Calculated properties

Q: What does PBEsol give for Pb3ZnSTe3 (Amm2)?
A: The cell volume per atom is 30.9 Å³ per atom.

Q: What does MACE-MPA-0 (machine-learned potential) give for BiCaSbO6 (No. 149)?
A: The cell volume per atom is 14.6 Å³ per atom.

Q: What does r²SCAN-L give for Pd4Mo4V3Ti (No. 107)?
A: The cell volume per atom is 15.0 Å³ per atom.

Task: estimate the MACE-MPA-0 (machine-learned potential) result for CdSe (C2).
Answer: cell volume per atom 26.6 Å³ per atom
Experimentally, CdSe (P63mc) has a volume of 28.05 Å³/atom (diffraction).

Q: What does PBEsol give for BeMg3Po4 (No. 215)?
A: The cell volume per atom is 33.2 Å³ per atom.

Task: estimate the PBEsol result for ZnCaGe2N4 (No. 82).
Answer: cell volume per atom 12.4 Å³ per atom

Task: estimate the PET-OMat-S (machine-learned potential) result for zinc-blende CdS (F-43m).
Answer: cell volume per atom 26.1 Å³ per atom
Experimentally, CdS (F-43m) has a volume of 24.81 Å³/atom (diffraction).

Q: What does MACE-MPA-0 (machine-learned potential) give for La2Ni2Sn (P2/m)?
A: The cell volume per atom is 23.0 Å³ per atom.

Q: What does rev-vdW-DF2 give for HfZr3Se8 (R-3m)?
A: The cell volume per atom is 25.9 Å³ per atom.

Task: estimate the r2SCAN result for AlGa2NiRu2Ti3 (No. 38).
Answer: cell volume per atom 14.5 Å³ per atom

Q: What does PET-OMAD-S (machine-learned potential) give for In5Nb2 (No. 127)?
A: The cell volume per atom is 21.1 Å³ per atom.

Q: What does PBEsol give for Ag3Cu2Rh4 (No. 71)?
A: The cell volume per atom is 14.1 Å³ per atom.

Task: estimate the SevenNet-l3i5+D3(BJ) (machine-learned potential) result for Pt2HfS2Se4 (No. 12).
Answer: cell volume per atom 20.8 Å³ per atom

Task: estimate the PBEsol result for CoIr3 (Pm-3m).
Answer: cell volume per atom 13.1 Å³ per atom

Task: estimate the HSE06 result for Pb5SSe2Te2 (No. 107).
Answer: cell volume per atom 31.5 Å³ per atom

Task: estimate the PBEsol result for Pt4Pd2Mg2B (No. 139).
Answer: cell volume per atom 14.4 Å³ per atom